Computed values

compound; space group; system; method; remark; result; measured
CsYSeTe; R3m, rhombohedral; -; PBEsol; -; "lowest optical phonon at the zone centre (negative if imaginary) 53.15 cm⁻¹; mean lattice thermal conductivity at 300 K 1.726 W/(m K); lattice thermal conductivity across the c axis at 300 K 2.054 W/(m K); lattice thermal conductivity along the c axis at 300 K 1.071 W/(m K); mean lattice thermal conductivity at 300 K with a single isotope of each element 1.732 W/(m K)"; -
YScCuAg; F-43m; on the lattice of YScAuAg; r2SCAN; -; calculated band gap 0.00 eV; -
Lu2SSe2; Immm, orthorhombic; -; HSE06; -; calculated band gap 1.80 eV; -
Ba2AuAs; Fm-3m, cubic; -; SCAN; -; calculated band gap 0.76 eV; -
Fe3Al2Sn; P-3m1; -; r2SCAN+SOC; -; "density of states within about 0.2 eV of the Fermi level 0.612 states/eV per atom; largest spin moment on one atom 2.338 μB; largest orbital moment on one atom, in size 0.071 μB"; -
RuIr3; P4/mmm; on the lattice of FeIr3; HSE06; -; "density of states within about 0.4 eV of the Fermi level 0.706 states/eV per atom; highest zone-centre vibration of the computed cell 253.6 cm⁻¹"; -
HfRuIr6; P4/mmm, tetragonal; -; MACE-MPA-0 (machine-learned potential); without LO-TO splitting; highest zone-center phonon 166 cm⁻¹; -
W4RhAl5; P4/m; on the lattice of Ru4RhAl5; r2SCAN+SOC; -; density of states within about 0.2 eV of the Fermi level 0.541 states/eV per atom; -
Ag3PS4; P-43m; -; r2SCAN; -; volume 21.8 Å³ per atom; Ag3PS4 (Pmn21): volume = 21.32 Å³/atom (diffraction)
ZrSn2S5Se; P3m1, trigonal; +0.8% isotropic strain within the (0001) plane; LDA; -; calculated smallest direct gap 1.097 eV; -
MoIrCuAl3; P2/m; -; PBEsol; -; volume 16.9 Å³ per atom; -
Nb2Ti3Ir; R-3m; on the lattice of Zr2Ti3Ir; SevenNet-0 (machine-learned potential); -; lowest optical phonon at the zone centre (negative if imaginary) -26.21 cm⁻¹; -
ordered Mg0.4Zn0.6O; Cm, monoclinic; -; HSE06; -; calculated smallest direct gap 3.286 eV; Mg0.4Zn0.6O (alloy, wurtzite, P63mc): optical gap = 4.35 eV (film, 298 K, direct-gap plot, excitonic edge, barrier layer, optical transmittance)
Sn2AsSe; R-3m, rhombohedral; in the Sn2AsTe lattice; HISS; -; "density of states within about 0.2 eV of the Fermi level 0.476 states/eV per atom; mean Fermi velocity 7.096 10⁵ m/s"; -
HfZrCo2As2; P-4m2; on the lattice of HfZrIr2As2; PBEsol+U; -; calculated smallest direct gap 0.869 eV; -
ordered In0.75Al0.25P0.75As0.25; R3m, rhombohedral; -; r2SCAN; -; long-wavelength refractive index (mean over directions) 3.062; -
NbSi2C3; P63mc, hexagonal; -; PBEsol; -; calculated band gap 0.00 eV; -
FeAl; Imma, orthorhombic; +2% isotropic strain within the (001) plane; PET-OMat-S (machine-learned potential); without LO-TO splitting; highest zone-center phonon 371 cm⁻¹; -
B2 MnPd; -; +2% isotropic strain within the (110) plane; LDA; not the ground state; volume 14.2 Å³ per atom; unstrained MnPd (Pm-3m): volume = 15.63 Å³/atom (diffraction)
Ca2SiSe2S2; Cc; -; r2SCAN+D3(BJ); -; hole mass (harmonic mean over directions) 1.171 m_e; -
Ag2InAuSn2; P-4m2, tetragonal; -; HISS; -; density of states within about 0.2 eV of the Fermi level 0.319 states/eV per atom; -
ordered Zr2NTe0.5Se0.5; P-6m2, hexagonal; -; PBEsol; -; "elastic constant C33 285.3 GPa; elastic constant C44 109.0 GPa; Poisson's ratio (Hill average) 0.260; longitudinal speed of sound in a polycrystal 6.076 km/s; transverse speed of sound in a polycrystal 3.462 km/s; elastic Debye temperature 451.7 K"; -
NaLi2AgI4; I-42m, tetragonal; -; HSE06; -; calculated band gap 4.24 eV; -
WMoGe2Si2; Amm2; -; LDA; -; density of states within about 0.2 eV of the Fermi level 0.138 states/eV per atom; -